First-principles data

1. CsCl-type RbH: r2SCAN volume 22.8 Å^3/atom; vs experimental value: RbH (Fm-3m): volume = 27.35 Å³/atom (298 K, diffraction)
2. K₈H₃Br₄Cl (R3̄m, #166): r2SCAN+rVV10 volume 30.1 Å^3/atom
3. Rb2SmYSe4 (P2/m): r2SCAN+rVV10 volume 30.7 Å^3/atom
4. Ag₂ZnAl₂ (C2/c, #15): r2SCAN volume 16.0 Å^3/atom
5. Pt₅SiSb (P4/mmm, #123): r2SCAN volume 16.1 Å^3/atom
6. Sc₄NSe₂S (P2/m, #10): r2SCAN volume 17.3 Å^3/atom
7. Sc₂Mg₅Al (Amm2, #38): r2SCAN volume 21.6 Å^3/atom
8. SrAg2In6 (P4/mmm): r2SCAN volume 25.7 Å^3/atom
9. Pb₅Ge₃O₁₁ (P6̄, #174): r2SCAN volume 17.1 Å^3/atom; vs experimental value: volume = 16.79 Å³/atom (diffraction)
10. TiP₂O₇ (C2/c, #15): r2SCAN volume 11.3 Å^3/atom
11. Mg₄AgAu₃ (R3̄m, #166): r2SCAN volume 17.6 Å^3/atom
12. K₂PbCdO₄ (P2/m, #10): r2SCAN volume 15.4 Å^3/atom
13. Y2Ag5Al5 (Pmmm): r2SCAN volume 18.8 Å^3/atom
14. La₃CoSi₃ (C2/m, #12): r2SCAN volume 23.4 Å^3/atom
15. Ba₄Sr₂Y₃Sb₃O₁₈ (P1, #1): r2SCAN volume 14.7 Å^3/atom
16. Sr2NiCuAl4 (Amm2): r2SCAN volume 21.2 Å^3/atom
17. CsAuH4 (C2/c): r2SCAN volume 20.3 Å^3/atom
18. Zr₂Mn₃Fe (Ama2, #40): r2SCAN volume 16.0 Å^3/atom
19. Cs₂CuI₃Br (Immm, #71): r2SCAN+rVV10 volume 39.7 Å^3/atom
20. Ti₄MnCo (P4/mmm, #123): r2SCAN volume 15.4 Å^3/atom
21. MoNi₄Rh (C2/m, #12): r2SCAN volume 11.8 Å^3/atom
22. Ba₃GdIrO₆ (R3̄c, #167): r2SCAN volume 16.3 Å^3/atom
23. C₆H₈CuIN₂ (P2₁/c, #14): r2SCAN+rVV10 volume 11.2 Å^3/atom; vs experimental value: volume = 12.03 Å³/atom (293 K, diffraction)
24. La₈RuSn₂ (C2/m, #12): r2SCAN volume 31.4 Å^3/atom
25. NH₄K₅Zn₄Sn₅S₁₇ (I4̄m2, #119): r2SCAN+rVV10 volume 24.8 Å^3/atom; vs experimental value: volume = 25.66 Å³/atom (293 K, diffraction)
26. galena (PbS) (Fm-3m): r2SCAN+rVV10 volume 26.2 Å^3/atom; vs experimental value: volume = 25.98 Å³/atom (200 K, diffraction)
27. Ti₆PdSn₂ (P6̄2m, #189): r2SCAN volume 18.2 Å^3/atom
28. Cs₂Cu₂Br₅ (C2/m, #12): r2SCAN+rVV10 volume 31.5 Å^3/atom
29. CaMgSn (Pnma, #62): r2SCAN volume 26.9 Å^3/atom; vs experimental value: volume = 26.68 Å³/atom (diffraction)
30. CoS (P4/nmm, #129): r2SCAN+rVV10 volume 15.7 Å^3/atom; vs experimental value: CoS (P63/mmc): volume = 12.66 Å³/atom (diffraction)
31. U₂PS (R3̄m, #166): r2SCAN volume 22.5 Å^3/atom
32. TlCr₂OsO₈ (Cmmm, #65): r2SCAN+U volume 11.1 Å^3/atom